Calculated properties

Crystal & Symmetry & System & Functional & Remark & Result & observed \\
\hline
inverse spinel NiAl$_{2}$O$_{4}$ & Imma, #74 & - & DSH & - & calculated widest gap near the Fermi level 6.575 eV; calculated gap between filled and empty levels 6.575 eV; largest spin moment on one atom 1.784 μB & NiAl2O4 (spinel, Fd-3m): optical gap 3.34 eV (ceramic, 298 K, UV-Vis absorption) \\
GeSi$_{6}$ & I4$_{1}$/amd, #141 & - & r2SCAN+rVV10 & - & calculated widest gap near the Fermi level 0.640 eV; calculated gap between filled and empty levels 0.640 eV & - \\
CaZnAsCl & - & $\mathrm{Te_{Cl}}$ in a sheet, 1 in 8 & HSE06 hybrid DFT & - & calculated widest gap near the Fermi level 1.595 eV; calculated gap between filled and empty levels 0.000 eV & - \\
rhombohedral CrCl$_{3}$ & - & - & HSE06 hybrid DFT & - & calculated widest gap near the Fermi level 3.879 eV; calculated gap between filled and empty levels 3.879 eV; largest spin moment on one atom 2.769 μB & optical gap 1.76 eV (single crystal, low-temperature absorbance), ordered moment 2.86 μB (single crystal, for Cr, 5.5 K, single-crystal neutron diffraction) \\
Cs2AuBi & Cmcm & - & r2SCAN+D3(BJ)-ATM & - & calculated widest gap near the Fermi level 1.211 eV; calculated gap between filled and empty levels 1.211 eV & - \\
CsPSSe$_{2}$ & Immm, #71 & $\mathrm{Bi_{Se}}$, 1 in 16 & HSE06 hybrid DFT & - & calculated widest gap near the Fermi level 0.997 eV; calculated gap between filled and empty levels 0.997 eV; net spin moment of the cell 1 μB; largest spin moment on one atom 0.403 μB & - \\
MgSnBi2 & I-42d & lead-for-tin substitution (Pb_Sn), 25% Pb substitution & TPSSh & - & calculated widest gap near the Fermi level 0.304 eV; calculated gap between filled and empty levels 0.304 eV & - \\
LaVO4 & P21/c & - & DD-r2SCANH & - & calculated widest gap near the Fermi level 6.260 eV; calculated gap between filled and empty levels 6.260 eV & band gap 3.4 eV (monoclinic monazite, powder, 300 K, diffuse reflectance) \\
Cs$_{2}$GeI$_{4}$ & I4/mmm, #139 & neutral $\mathrm{I_{Ge}}$, 35-atom cell & HSE06 hybrid DFT & - & calculated widest gap near the Fermi level 1.841 eV; largest spin moment on one atom 0.807 μB & - \\
Cu$_{2}$CdSnTe$_{4}$ (copper cadmium tin telluride) & I$\bar{4}$2m, #121 & $\mathrm{Ag_{Cu}}$, 1 in 8 & revPBE0 & doubtful & calculated widest gap near the Fermi level 1.256 eV & - \\
LiMnSb (lithium manganese antimonide) & P4/nmm, #129 & - & HISS & - & calculated widest gap near the Fermi level 1.489 eV; calculated gap between filled and empty levels 1.489 eV; largest spin moment on one atom 4.592 μB & - \\
Sr$_{4}$BiTe$_{2}$Br & I4/mmm, #139 & $\mathrm{Se_{Br}}$, 1 in 4 & N12 & - & calculated widest gap near the Fermi level 0.915 eV; calculated gap between filled and empty levels 0.000 eV & - \\
Lu2Si2O7 & C2/m & H substituting for O (site 3 of 3), 1 in 28 & HSE06 hybrid DFT & - & calculated widest gap near the Fermi level 3.642 eV; calculated gap between filled and empty levels 2.053 eV; net spin moment of the cell 1 μB; largest spin moment on one atom 0.097 μB & undoped Lu2Si2O7 (C2/m): optical gap 7.15 eV (10 K, exciton peak in synchrotron VUV luminescence excitation) \\
n = 2 Ruddlesden–Popper Sr$_{3}$Ti$_{2}$O$_{7}$ & - & $\mathrm{Zr_{Ti}}$, 1 in 8 & ωB97X & - & calculated widest gap near the Fermi level 8.612 eV; calculated gap between filled and empty levels 8.612 eV & undoped Sr3Ti2O7 (I4/mmm): band gap 3.14 eV (powder, UV-visible diffuse reflectance) \\
Rb2Pt3S4 & Fmmm & Bi substituting for S, 1 in 16 & SCAN+rVV10 & - & calculated widest gap near the Fermi level 1.248 eV; calculated gap between filled and empty levels 0.223 eV & - \\
CaAl$_{2}$Se$_{4}$ (calcium aluminum selenide) & Cccm, #66 & - & HSE06 hybrid DFT & - & calculated widest gap near the Fermi level 3.896 eV; calculated gap between filled and empty levels 3.896 eV & - \\
kawazulite (Bi$_{2}$Te$_{2}$Se) & - & $\mathrm{C_{Se}}$, 1 in 7 & HSE06+D3(BJ) & doubtful & calculated widest gap near the Fermi level 0.534 eV; calculated gap between filled and empty levels 0.534 eV & undoped Bi2Te2Se (R-3m): band gap 0.3 eV \\
Cd$_{3}$S$_{2}$Se & Fdd2, #43 & $\mathrm{Te_{Se}}$, 1 in 4 & GGA-PBEsol & - & calculated widest gap near the Fermi level 0.709 eV; calculated gap between filled and empty levels 0.709 eV & - \\
Sr$_{3}$Sc$_{2}$Cu$_{2}$O$_{5}$Se$_{2}$ & I4/mmm, #139 & neutral $\mathrm{V_{Cu}}$, 28-atom cell & HSE06 hybrid DFT & - & calculated widest gap near the Fermi level 2.993 eV; calculated gap between filled and empty levels 0.000 eV & undoped Sr3Sc2Cu2O5Se2 (I4/mmm): band gap 2.9 eV \\
NiC2N2S2 & C2/m & Fe substituting for Ni, 1 in 4 & HSE06 hybrid DFT & - & calculated widest gap near the Fermi level 2.332 eV; calculated gap between filled and empty levels 2.332 eV; net spin moment of the cell 7.999 μB; largest spin moment on one atom 1.906 μB & undoped NiC2N2S2 (C2/m): band gap 2.5 eV (powder, diffuse reflectance) \\
LiBaBi intermetallic & P6$_{3}$/mmc, #194 & neutral $\mathrm{H_{i}}$, 24-atom cell & AM05 & - & calculated widest gap near the Fermi level 0.581 eV; calculated gap between filled and empty levels 0.000 eV & - \\
KBa$_{2}$TlI$_{6}$ (potassium barium thallium iodide) & R3, #146 & $\mathrm{Na_{Ba}}$ (site 1 of 2), 1 in 8 & CAM-B3LYP & - & calculated widest gap near the Fermi level 4.204 eV; calculated gap between filled and empty levels 3.085 eV; net spin moment of the cell 1 μB; largest spin moment on one atom 0.261 μB & - \\
LiAg3I4 & I-42m & neutral Li-on-Ag antisite (site 1 of 2), 32-atom cell & GGA-PBEsol & - & calculated widest gap near the Fermi level 1.928 eV; calculated gap between filled and empty levels 1.928 eV & - \\
Mg3MnN3 & Cmcm & P substituting for N (6-fold site), 1 in 12 & HSE06 hybrid DFT & - & calculated widest gap near the Fermi level 1.315 eV; calculated gap between filled and empty levels 1.315 eV; net spin moment of the cell 0.000 μB; largest spin moment on one atom 1.879 μB & - \\